Calculated properties

Crystal	Symmetry	Method	Result	experiment
YPt₉Al₂	P4/mmm, tetragonal	r2SCAN	V_zz at the Y nucleus 0.58 ×10²¹ V/m²; asymmetry parameter of the electric field gradient at Y 0.00; V_zz at the Al nucleus -0.24 ×10²¹ V/m²; asymmetry parameter of the electric field gradient at Al 0.00; abs(C_Q) for Al 0.844 MHz; highest zero-field quadrupole resonance frequency of the Al nuclei 0.253 MHz	-
CdGaIO₆	P-31c, trigonal	r²SCAN shifted to the HSE06 gap	direct absorption onset at α = 1 μm⁻¹ 4.02 eV; calculated offset of the absorption onset above the band gap 0.59 eV; direct absorption onset at α = 10 μm⁻¹ 4.92 eV; coefficient of direct absorption for 589 nm light 0.00 per μm; limiting efficiency of a 0.5-micrometre-thick solar cell based on the direct absorption spectrum 0.1 %	-
TlHgInF2	P21/m	r²SCAN+rVV10	In–F nearest-neighbor distance 2.23 Å; Tl–F nearest-neighbor distance 2.59 Å; Hg–In nearest-neighbor distance 3.17 Å	-
Rb2SbB3O8	P21/c	r2SCAN	energy above the ground-state hull 0.0 meV/atom; cohesive energy 5.54 eV atom⁻¹; density 4.01 g/cc; ΔE_f with SOC -2.299 eV atom⁻¹	-
Ba₁₂Ag₆Zn	Im-3, cubic	r2SCAN	saturation magnetisation μ_0M_s 0.032 T; spin polarization ratio at the Fermi level -1 %	-
Sc2ZrS	R3m	r2SCAN	Sc 3d partial density of states at the Fermi level per eV per Sc atom 0.79; Zr 4d partial density of states at the Fermi level per eV per Zr atom 1.12; S 3p partial density of states at the Fermi level per eV per S atom 0.093	-
Zr3Al3N	Fd-3m	r2SCAN	volume-normalized absorption cross section of a small nanosphere in water (400–700 nm) 12 μm²/μm³; volume-normalized absorption cross section of a small nanosphere in water (700–1350 nm) 6.2 μm²/μm³	-
SrPb₅Br₁₂	C2/m, monoclinic	r²SCAN+rVV10	electron effective mass along the a axis 0.38 m₀; electron mass parallel to the b-axis 0.38 m₀	-
CaLaCuSn	F-43m, cubic	r2SCAN	average volume of calcium atoms by Bader partitioning 15.1 Å^3; average volume of lanthanum atoms by Bader partitioning 25.1 Å^3; average volume of copper atoms by Bader partitioning 27.4 Å^3; average volume of tin atoms by Bader partitioning 40.3 Å^3	-
CaY₂Bi₂	P4/mbm, tetragonal	r²SCAN+rVV10	Y–Bi nearest-neighbor distance 3.16 Å; Ca–Bi nearest-neighbor distance 3.21 Å	-
CaUTaO₆	P-31c, trigonal	r²SCAN+U	c-axis hole effective mass 40 m₀	-
Sc₂CI₂	P-3m1, trigonal	r²SCAN+rVV10 shifted to the HSE06 gap	refractive index for 589 nm light polarised normal to the c axis 4.06; refractive index n_c at 589 nm 3.24	-
BaZn₂V₂O₈	P-3, trigonal	r2SCAN	average volume of barium atoms by Bader partitioning 25.8 Å^3; average volume of zinc atoms by Bader partitioning 11.3 Å^3; average volume of vanadium atoms by Bader partitioning 7.7 Å^3; average volume of oxygen atoms by Bader partitioning 17.6 Å^3	-
Ca₆As₂NS	P2₁/c, monoclinic	r2SCAN	total magnetic moment per atom 0.1 μ_B/atom	-
K₃FeO₂	P4₁2₁2, tetragonal	r²SCAN shifted to the HSE06 gap	refractive index for 589 nm light polarised normal to the c axis 2.04; refractive index n_c at 589 nm 2.10	-
CaLaRhPd	Amm2, orthorhombic	r2SCAN	real part of the relative permittivity at 633 nm 1.2; ε″(633 nm) 18	-
ZrPdZn	P-62m	r2SCAN	E_f -0.6 eV atom⁻¹	-
Zr₂Co₃Ge	R-3m, rhombohedral	r2SCAN	reflectance (λ = 450 nm) 59 %; reflectance (λ = 550 nm) 55 %; reflectance (λ = 633 nm) 56 %; reflectance (λ = 650 nm) 57 %	-
LaGaSi	I41md	r2SCAN	free-carrier plasma frequency 2.35 eV; rms electron group velocity at E_F 4.18 ×10⁵ m/s; bulk resistivity × electron mean free path 41.6 ×10⁻¹⁶ Ω m²; ħω_p,min 2.26 eV; largest principal plasma frequency 2.39 eV; resistivity–mean free path product along the best axis 39.2 ×10⁻¹⁶ Ω m²	-
Ca2Ag3Ga4Al	P-4m2	r2SCAN	V_zz at the Ca nucleus 1.41 ×10²¹ V/m²; asymmetry parameter of the electric field gradient at Ca 0.13; abs(C_Q) for Ca 1.39 MHz; highest zero-field quadrupole resonance frequency of the Ca nuclei 0.297 MHz; V_zz at the Al nucleus -0.87 ×10²¹ V/m²; asymmetry parameter of the electric field gradient at Al 0.00	-
TiNi3Pt4	I4/mmm	r2SCAN	free-carrier plasma frequency 3.59 eV; rms electron group velocity at E_F 2.64 ×10⁵ m/s; bulk resistivity × electron mean free path 11.8 ×10⁻¹⁶ Ω m²; ħω_p,min 2.95 eV; largest principal plasma frequency 3.87 eV; resistivity–mean free path product along the best axis 10.1 ×10⁻¹⁶ Ω m²	-
K2CeTa5O15	P4/mbm	r²SCAN+U shifted to the HSE06 gap	refractive index for 589 nm light polarised normal to the c axis 2.08; refractive index n_c at 589 nm 2.10	-
C₁₂H₁₂Br₄CuN₂	P-1, triclinic	r²SCAN+rVV10	E_f -0.1 eV atom⁻¹	-
YMgGaGe2	P3m1	r2SCAN	E_f -0.5 eV atom⁻¹	-
SrMgGa₃	Cmcm, orthorhombic	r2SCAN	shortest Ga–Ga distance 2.47 Å; Mg–Ga nearest-neighbor distance 2.72 Å; Sr–Ga nearest-neighbor distance 3.34 Å	-
HfNiZnAl	F-43m, cubic	r2SCAN	interband contribution to ε_2 at 0.5 eV 0.02; interband contribution to ε_2 at 0.75 eV 0.60; interband contribution to ε_2 at 1 eV 14; interband contribution to ε_2 at 1.25 eV 26; interband contribution to ε_2 at 1.5 eV 29; interband contribution to ε_2 at 2 eV 15	-
Sn₃S₄	R-3m, rhombohedral	r²SCAN+rVV10	Sn–S nearest-neighbor distance 2.62 Å	-
MgHgCd₂S₄	I-42m, tetragonal	r²SCAN+rVV10	modulus of rigidity 16.4 GPa; tensile modulus 45.2 GPa; Poisson's ratio (μ) 0.38; density 4.90 g/cc; bulk modulus B 62.0 GPa; universal anisotropy index A^U 1.4	-
ZnS	P3m1	r2SCAN	atomic volume 20 Å³/atom	volume = 19.78 Å³/atom (diffraction)
C₁₃H₇CdNO₅	P-1, triclinic	r²SCAN + spin-orbit coupling	valence-band spin splitting 0.00 meV; valence-band spin-splitting strength α_v 0.00 eV Å; magnitude of the conduction-band spin splitting 0.00 meV; k-linear conduction-band spin-splitting coefficient 0.00 eV Å	-
YHf₂Co₉	R-3m, rhombohedral	r2SCAN	saturation magnetisation μ_0M_s 0.83 T; spin polarization ratio at the Fermi level -57 %	-
ZrVFe₄	F-43m, cubic	r2SCAN	total magnetic moment per atom 1.0 μ_B/atom	-